Simulation summary

* MgCdAl4O8 [F-43m], neutral O vacancy (next to 3 Al and 1 Cd), 28-atom cell, from the pure elements: PBE defect formation energy 4.2 eV
* CaZn2Sb2 [P-3m1], (10-11) surface, 3.5 Å film: r2SCAN ionization energy 4.5 eV
* L21 AlRu2Nb, neutral Ru_Al center, calculated in a cell of 32 atoms: PBEsol DOS within ~0.4 eV of EF 0.351 states/eV per atom
* orthorhombic NiFeB2(010) slab [Pmc21], 3.9 Å thick: PET-OMat-S (machine-learned potential) surface formation energy 2.3 J/m²
* lacunar spinel GaMo4Se8: PBEsol (remark: doubtful) DOS within ~0.4 eV of EF 0.378 states/eV per atom, spin polarization P close to the Fermi level -20.05 %
* monoclinic YNbO4 (yttrium orthoniobate) [P2/c], neutral V_Y center, calculated in a cell of 24 atoms: PBEsol calculated widest gap in the density of states around EF 2.693 eV, calculated occupied-unoccupied gap 0.046 eV; vs lab value: undoped YNbO4 (C2/c): band gap = 4.1 eV (powder, absorption edge and luminescence excitation)
* hexagonal tungsten silicide(11-20) slab, 10.0 Å thick: PBE surface formation energy 2.0 J/m²
* tetragonal VLu2AsS8 [I-4m2]: r2SCAN crystal density 4.292 g/cm³, avg. NN distance rNN 2.260 Å, unit cell dimension a 8.807 Å, unit cell dimension c 7.306 Å, average distance between V and its 4 nearest neighbours 2.137 Å, average distance between As and its 4 nearest neighbours 2.183 Å